First-principles data

DFT-LDA gives Al1 Ga1 Hg1 S3 Se1 (P1, triclinic) a lowest q = 0 optical phonon frequency ν_opt (minus sign if imaginary) of 58.79 cm-1.
PET-OMat-S (machine-learned potential) gives scandium disilicide (Cmcm, orthorhombic) a lowest q = 0 optical phonon frequency ν_opt (minus sign if imaginary) of 147.7 cm-1.
r2SCAN meta-GGA predicts that LiNO3 (R-3c) (remark: without LO-TO splitting) has a highest phonon wavenumber at q = 0 (without LO–TO splitting) of 1406 cm-1. In experiments on LiNO3 (R-3c), the highest zone-centre phonon is 1385 cm⁻¹ (single crystal, polarized Raman spectroscopy).
HSE06 hybrid DFT gives C1 Cl1 O2 Pb1 (C2/m, monoclinic) a calculated Eg of 4.30 eV.
r²SCAN-L gives Ag1 Sc2 Sn1 (Fm-3m, cubic) (keeping the Y2AgSn lattice) a DOS within ~0.2 eV of EF of 1.259 states/eV per atom and an avg. Fermi velocity vF of 1.784 10⁵ m/s.
r2SCAN meta-GGA gives Ag1 In1 Sn2 (P4/mmm, tetragonal) (remark: without LO-TO splitting) a highest phonon wavenumber at q = 0 (without LO–TO splitting) of 102 cm-1.
PET-MAD-S 1.6 (machine-learned potential) gives F6 Pd1 Sn1 (R-3m, rhombohedral) a lowest q = 0 optical phonon frequency ν_opt (minus sign if imaginary) of -90.87 cm-1.
OFR2 predicts that ordered Si0.5Sn0.5 (R-3m, rhombohedral) has a volume of 26.7 Å³ per atom.
r2SCAN meta-GGA predicts that Ag1 Al1 Cd1 Te3 (Cm, monoclinic) (remark: doubtful) has a hole effective mass (harmonic mean over directions) of 0.641 m_e.
r2SCAN meta-GGA gives O8 P2 Sr1 Ta1 (C2/m, monoclinic) (keeping the SrVP2O8 lattice) a DOS within ~0.4 eV of EF of 0.329 states/eV per atom.
rVV10 predicts that Mo2 S4 Te2 W1 (Cm, monoclinic) (+2% uniaxial deformation along [010]) has an a of 13.32 Å, a cell length b of 3.405 Å, a cell length c of 10.28 Å, a mass per unit volume of 6.541 g/cm^3, an average nearest-neighbor distance ⟨dNN⟩ of 2.498 Å and a distance from sulfur to the closest atom in its first coordination shell of 2.410 Å.
PET-MAD-S 1.6 (machine-learned potential) predicts that Al4 Ir5 Mo2 Ru1 (I4/mmm, tetragonal) (-1.6% uniaxial deformation along [100]) has a volume of 13.8 Å³ per atom.
r2SCAN meta-GGA predicts that Nb1 Si1 (Fm-3m, cubic) has a volume of 16.9 Å³ per atom.
DFT (PBEsol) predicts that Al1 Au6 Mo1 (P4/mmm, tetragonal) (remark: not the ground state; without LO-TO splitting) has a highest phonon wavenumber at q = 0 (without LO–TO splitting) of 189 cm-1.
DFT (PBEsol) gives WMoAgAl9 (P312) a DOS within ~0.4 eV of EF of 0.450 states/eV per atom, a GH of 50.08 GPa, a Hill Young's modulus EH of 133.2 GPa, an elastic modulus C11 of 171.9 GPa, an elastic modulus C12 of 126.9 GPa and an elastic modulus C13 of 79.82 GPa.
DFT-LDA gives Ag4 Ni1 (I4/m, tetragonal) a DOS within ~0.4 eV of EF of 0.630 states/eV per atom.